First-principles data

With r2SCAN+D4, we obtain for ordered Ga₀.₅Al₀.₅N [R3m, no. 160] an effective mass of electrons of 0.24 m0.
Calculations on Nb [Im-3m] with GGA-PBEsol yield an a-axis length of 3.274 Å, a ρ of 8.791 g/cm3, a mean nearest-neighbour distance of 2.836 Å, a minimum first-shell coordination distance d_min of Nb of 2.836 Å and a maximum first-shell Nb–neighbour separation r_max of 2.836 Å. Experimentally, it has a = 3.3 Å (body-centred cubic, 300 K, X-ray diffraction) and a density of 8.57 g/cm³ (bc cubic, 293 K).
With GGA-PBEsol, we obtain for wurtzite aluminium nitride [P6₃mc, no. 186] (uniaxial [112̄0] strain of -1.5%) a cell volume per atom of 10.4 Å3/atom. Experiment gives unstrained AlN (P63mc) a volume of 10.43 Å³/atom (diffraction).
Calculations on Lu [P63/mmc] (at 1.5 GPa) with PET-OMAD-S (machine-learned potential) yield a cell volume per atom of 26.2 Å3/atom. As measured, Lu (P63/mmc) at ambient pressure has a volume of 29.69 Å³/atom (diffraction).
With TASK, we obtain for ordered Ge₀.₁₂₅Si₀.₈₇₅ [P4̄m2, no. 115] a computed minimum direct energy gap of 1.159 eV.
Calculations on alpha-Ti [P63/mmc] (-3.6% biaxial strain in the (0001) plane, other dimensions held) with LDA (remark: doubtful) yield a mean Fermi velocity ⟨vF⟩ of 2.557 10⁵ m/s.
Calculations on Sc₄SN₃ [Pm3̄m, no. 221] with GGA-PBEsol yield a DOS within ~0.4 eV of EF of 0.149 states/eV per atom, a shear modulus (VRH average) of 129.5 GPa, a modulus of elasticity (Hill average) of 311.7 GPa, a highest zone-center phonon frequency of the computed cell of 570.6 cm^-1, a mixing enthalpy with respect to Fm3̄m ScS and Fm3̄m ScN of 235.5 meV atom⁻¹ and a ν (Hill average) of 0.204.
Calculations on face-centered cubic platinum (uniaxial [110] strain of -0.8%) with GGA-PBEsol yield a cell volume per atom of 15.0 Å3/atom. When unstrained Pt (Fm-3m) is measured, the volume is 15.08 Å³/atom (diffraction).
With GGA-PBEsol, we obtain for ZrWC [P3m1, no. 156] a wavenumber of the lowest-lying optical phonon at the Brillouin zone centre (negative if imaginary) of 132.6 cm^-1.
Calculations on SrGaGeH [P3m1, no. 156] with WC yield a computed bandgap of 0.41 eV.
Calculations on hafnium germanate [Cmmm, no. 65] with MS2 yield an effective mass of electrons of 0.33 m0.
Calculations on AuAg₂Sb [P3̄m1, no. 164] with GGA-PBE yield a ρλ figure of merit for basal-plane transport of 9.358 10⁻¹⁶ Ω m² and an out-of-plane (c-axis) ρλ product of 12.93 10⁻¹⁶ Ω m².
Calculations on CsCl-type YRh with GGA-PBEsol yield a DOS within ~0.2 eV of EF of 0.525 states/eV per atom, a mean Fermi velocity ⟨vF⟩ of 4.880 10⁵ m/s, a shear modulus (VRH average) of 37.92 GPa, a modulus of elasticity (Hill average) of 103.0 GPa, a c11 of 166.6 GPa and a c12 of 98.53 GPa.
With MACE-MPA-0 (machine-learned potential), we obtain for cubic ReO3 [Pm-3m] (at 10 GPa) a wavenumber of the lowest-lying optical phonon at the Brillouin zone centre (negative if imaginary) of 244.5 cm^-1.
With PET-OMAD-S (machine-learned potential), we obtain for LiIrIn₂ [Fm3̄m, no. 225] a cell volume per atom of 16.7 Å3/atom. In experiments on it, the volume is 16.88 Å³/atom (diffraction).
Calculations on RhCuAl₂ [P4/mmm, no. 123] with PET-OMat-S (machine-learned potential) (remark: without LO-TO splitting) yield a maximum zone-center phonon frequency (no LO-TO splitting) of 344 cm^-1.